First-principles data

Task: estimate the HISS result for Al2GaB2P5 (Cm).
Answer: bulk elastic modulus 117 GPa

Q: What does PBEsol give for Zn2Hf2SO5 (P1)?
A: The orientationally averaged electronic relative permittivity ε_r,∞ is 5.567 and the long-wavelength index of refraction (isotropic average) is 2.360.

Q: What does MACE-MPA-0 (machine-learned potential) give for BaPt3 (R-3m) (-3% uniaxial strain along [11-20])?
A: The lowest q = 0 optical phonon frequency ν_opt (minus sign if imaginary) is 33.94 1/cm.

Task: estimate the AM05 result for Rb2CuAuC4 (Pmmm).
Answer: reciprocal of the direction-averaged inverse hole effective mass 1.080 m_e, Hill shear modulus 13.84 GPa, polycrystalline Young's modulus (Hill) 35.90 GPa, maximum zone-centre phonon frequency ω_max of the modelled cell 1999 1/cm, alloy formation enthalpy from the P42/mmc parent compounds RbCuC2 and RbAuC2 0.258 meV atom⁻¹ and Voigt-Reuss-Hill Poisson ratio ν_VRH 0.297

When BaPbF6 (R-3m) is measured, the volume is 15.08 Å³/atom (diffraction).
Q: What does PBEsol give for BaPbF6 (R-3m)?
A: The mean atomic volume is 15.7 Å^3/atom.

Q: What does PBEsol give for Ba2Ag5YSe5S (Cm)?
A: The bulk elastic modulus is 56 GPa.

Task: estimate the PBEsol result for aluminum diboride (P6/mmm).
Answer: ρ_ab (phonon-limited, 300 K) 3.797 uOhm cm, phonon-limited electrical resistivity ρ_c at 300 K 3.271 uOhm cm, λ_ep 0.424 and mean free path of electrons at 300 K 29.10 nm

Task: estimate the r2SCAN result for LaCoSi (P4/nmm) (on the lattice of YCoSi).
Answer: lowest q = 0 optical phonon frequency ν_opt (minus sign if imaginary) 102.5 1/cm

Q: What does HSE06 give for Zr2Ti3WC6 (P4/mmm)?
A: The ΔH_f is -0.75 eV atom⁻¹.

Task: estimate the r2SCAN result for Ti2IrSi3 (P4/mmm) (on the lattice of Ru2IrSi3).
Answer: near-Fermi-level density of states (DOS, window half-width ≈ 0.2 eV) 0.840 states/eV per atom, polarization-averaged intraband plasma energy 4.646 eV, bare in-plane plasma frequency ω_p,ab 4.966 eV, bare c-axis plasma frequency ω_p,c 3.930 eV, (ρλ)_avg over directions 9.355 10⁻¹⁶ Ω m² and resistivity–mean free path product in the basal plane 8.069 10⁻¹⁶ Ω m²

Q: What does PBEsol give for chalcopyrite AgTlSe2 (I-42d) (-2.25% biaxial strain in the (100) plane, other dimensions held)?
A: The strain energy is 9.902 meV atom⁻¹ and the mean in-plane stress (negative in compression) is -2.614 GPa.

Task: estimate the r2SCAN+SOC result for HgZn4S5 (I-4).
Answer: ΔH_f -0.84 eV atom⁻¹